Formula & Space group & System & experimental value & Functional & Result \\
\hline
Ge₂Bi₂S₅ & - & free-standing 2D crystal & - & evGW0@PBEsol & theoretical smallest direct gap 1.132 eV \\
C₂H₁₂F₆N₂Si & C2/c & at 3 GPa & - & rVV10 & theoretical smallest direct gap 6.866 eV \\
NaLiPb₂Cl₆ & R3 & - & - & HSE06 & theoretical smallest direct gap 5.039 eV; hole mass (harmonic mean over directions) 1.549 m_e \\
Cu₄Al₂InBS₈ & C2 & +1% biaxial strain in the (001) plane, other dimensions held & - & SCAN & theoretical smallest direct gap 1.653 eV \\
Sr₂NbN₃ & C2/c & - & - & r2SCAN & theoretical smallest direct gap 2.765 eV \\
Ba₂AlNbO₆ & Fm3̄m & +2% biaxial strain in the (111) plane & - & DD-r2SCANH & theoretical smallest direct gap 5.084 eV \\
Zr₃GeO₈ & I4̄2m & at 1.5 GPa & - & WC & theoretical smallest direct gap 4.160 eV \\
CdTe & P3̄m1 & - & CdTe (F-43m): band gap = 1.45 eV (298 K) & HSE06+D3(BJ) & theoretical smallest direct gap 1.752 eV \\
BaMg₂Si₂O₇ & C2/c & +3% biaxial strain in the (001) plane & - & PBEsol & theoretical smallest direct gap 4.517 eV \\
CaZrN₂ & R3̄m & - & - & HSE06 & theoretical smallest direct gap 2.157 eV \\
CsICl₆ & R3̄ & - & - & PBEsol & theoretical smallest direct gap 2.509 eV \\
BN & F-43m & +3.6% shear strain between [110] and [001] & BN (hexagonal (layered), P63/mmc): smallest direct gap = 6.42 eV (film, 300 K, photocurrent excitation spectroscopy) & r2SCAN & theoretical smallest direct gap 8.823 eV \\
Sb₂S₃ & R3̄c & at 0.5 GPa & Sb2S3 (Pnma) at ambient pressure: smallest direct gap = 1.72 eV (single crystal, optical absorption) & LDA & theoretical smallest direct gap 0.956 eV \\
CuSc₄AlTe₈ & P4̄2m & - & - & evGW0@r2SCAN & theoretical smallest direct gap 1.950 eV \\
C10H16N4O4 & P21/c & - & - & GW (G₀W₀@PBEsol) & theoretical smallest direct gap 6.000 eV \\
C₁₄H₁₆N₂S₆ & P1̄ & at 4 GPa & - & HSE06+D3(BJ) & theoretical smallest direct gap 1.809 eV \\